Computed values

| formula | space group | case | theory | result | experiment |
|---|---|---|---|---|---|
| CdZn3O4 | P3m1 | - | GGA-PBE | cell length a 3.349 Å; c 11.03 Å | - |
| Co3Pt2Ni3 | Pmmm, #47 | palladium substituting for nickel (site 2 of 3), 16.7% Pd substitution | GGA-PBEsol | cell length a 3.592 Å; unit-cell edge length b 3.684 Å; c 7.261 Å; mean distance between the dopant and its 12 nearest neighbours 2.607 Å; relative variation of the volume per atom 2.487 % | - |
| orthorhombic tridymite (silica) | C2221, #20 | - | GGA-PBE | cell length a 5.044 Å; unit-cell edge length b 8.924 Å; c 8.378 Å; mass density 2.117 g/cm³; ⟨dNN⟩ 1.620 Å; minimum nearest-neighbour distance 1.616 Å | a = 5.034, b = 8.755, c = 8.212 Å (diffraction, on the paper's own axes), density 2.26 g/cm³ (α-tridymite, natural mineral) |
| Sn3SiGe4 | P3m1, #156 | - | GGA-PBE | cell length a 4.286 Å; c 14.05 Å | - |
| Al2Cu | P-3m1, #164 | - | GGA-PBE | cell length a 2.878 Å; c 6.202 Å | - |
| wurtzite indium nitride | P63mc, #186 | magnesium substituting for indium, 1 in every 18 substituted | GGA-PBEsol | cell length a 3.530 Å; c 5.702 Å; mean distance between the dopant and its 4 nearest neighbours 2.104 Å; relative variation of the volume per atom -0.912 % | - |
| NiO (nickel oxide) | R-3m, #166 | iron substituting for nickel, 1-in-14 doping, with -3% equibiaxial strain parallel to (0001) | GGA-PBE | cell length a 2.881 Å; c 7.535 Å; mean distance between the dopant and its 6 nearest neighbours 2.092 Å; relative variation of the volume per atom 0.670 % | - |
| wurtzite AlAs | P63mc | Sn substituting for Al, 1 in 18 | GGA-PBEsol | cell length a 4.042 Å; c 6.578 Å; mean distance between the dopant and its 4 nearest neighbours 2.658 Å; relative variation of the volume per atom 1.512 % | - |
| Cu2HgSiSe4 | I-4 | Ge substituting for Si, 1 in 4 | GGA-PBE | cell length a 5.738 Å; c 11.51 Å; mean distance between the dopant and its 4 nearest neighbours 2.460 Å; relative variation of the volume per atom 0.905 % | - |
| B2AsSb | P3m1, #156 | - | GGA-PBE | cell length a 3.552 Å; c 5.880 Å; mass density 5.641 g/cm³; ⟨dNN⟩ 2.137 Å; minimum nearest-neighbour distance 2.090 Å | - |
| Ga2AlP2Sb | Imm2, #44 | biaxial ε∥ = -2.25% on (001) ≡ {001}_tet | GGA-PBEsol | cell length a 3.920 Å; unit-cell edge length b 3.922 Å; c 17.38 Å | - |
| CdZnS2 | R3m | Al substituting for Zn (site 2 of 2), 1 in 8 | r²SCAN | cell length a 3.986 Å; c 39.58 Å; mean distance between the dopant and its 4 nearest neighbours 2.325 Å; relative variation of the volume per atom 1.431 % | - |